Computed values

1. In$_2$SSe$_2$ (Cm, no. 8), two-dimensional crystal, layer count 1: HSE06@PBE (remark: doubtful) EA 5.09 eV
2. HgCdSe$_2$ (P3m1, no. 156), (11$\bar{2}$0) slab, slab thickness = 6.6 Å: RPBE EA 4.21 eV
3. ZnLa2P2Te (P-6m2), (11-20) surface, 4.6 Å film: RPBE EA 3.30 eV
4. Sn$_2$GeSe$_6$ (C2/m, no. 12), two-dimensional crystal, 2L: PBEsol+D3(BJ) EA 5.58 eV
5. AgGaO$_2$ (I$\bar{4}$2d, no. 122), (110) slab, slab thickness = 5.4 Å: PBEsol EA 5.07 eV
6. Hf$_2$ZrSSe$_5$ (Cm, no. 8), two-dimensional crystal, layer count 1: r2SCAN+D3(BJ) EA 5.00 eV
7. tetradymite-type Sb$_2$SeTe$_2$, two-dimensional crystal, layer count 1: PBE+D3(BJ) EA 4.21 eV
8. MgZnCl4 (P2/m), sheet, 2 layers: RPBE+D3 EA 3.20 eV
9. MoSeTe (P$\bar{3}$m1, no. 164), two-dimensional crystal, 2L: HSE06@PBE EA 4.04 eV
10. Sc$_4$AlN$_5$ (Immm, no. 71), (010) slab, slab thickness = 6.7 Å: RPBE EA 2.78 eV
11. CaF$_2$, thin (111)-oriented layer, slab thickness of about 13 Å: r2SCAN EA 1.00 eV
12. epsilon-InSe, two-dimensional crystal, layer count 1: optB88-vdW EA 4.83 eV; vs measured: InSe (layered, R3m): electron affinity 4.45 eV (few layers)
13. alpha-SnSe (Pnma, no. 62), two-dimensional crystal, 2L: PBE EA 3.69 eV; vs measured: SnSe (orthorhombic (GeS-type, Pnma)): electron affinity 4.03 eV ((100) face, photoemission plus optical absorption)
14. GaN, thin (10$\bar{1}$0)-oriented layer, slab thickness of about 11 Å: vdW-DF-cx EA 4.15 eV
15. BeSnP2, (110) film, about 10 Å thick (on the ordered crystal's own axes), with Sb for the outermost P: PBE+D3 EA 4.11 eV
16. Sb$_2$Se$_2$Te (R$\bar{3}$m, no. 166), two-dimensional crystal, layer count 1: r2SCAN+D4 EA 4.59 eV
17. stishovite (SiO$_2$), (110) slab, slab thickness = 11.9 Å: LDA EA 4.29 eV; vs measured: SiO2 (amorphous): electron affinity 0.9 eV (298 K)
18. zinc-blende GaP (F$\bar{4}$3m, no. 216), (110) slab, slab thickness = 5.8 Å: revPBE EA 4.84 eV; vs measured: electron affinity 3.74 eV ((110) face, photoemission ionisation energy less the band gap)
19. GaAlNP (P3m1, no. 156), (11$\bar{2}$0) slab, slab thickness = 5.2 Å: PBEsol EA 4.26 eV
20. rock-salt PbTe (Fm$\bar{3}$m, no. 225), (001) slab, slab thickness = 13.1 Å: HSE06 EA 3.39 eV; vs measured: PbTe (Fm-3m): electron affinity 4.7 eV
21. InAlPAs (R3m), (11-20) surface, 4.1 Å film: PBEsol EA 3.70 eV
22. trigonal Te (P3$_1$21, no. 152), (10$\bar{1}$1) slab, slab thickness = 9.5 Å: PBEsol+SOC EA 4.45 eV; vs measured: Te (P3121): electron affinity 4.6 eV
23. CdZn2O3 (Imm2), (010) surface, 10.0 Å film: PBEsol EA 5.39 eV
24. GeS$_2$, two-dimensional crystal: PBE EA 4.33 eV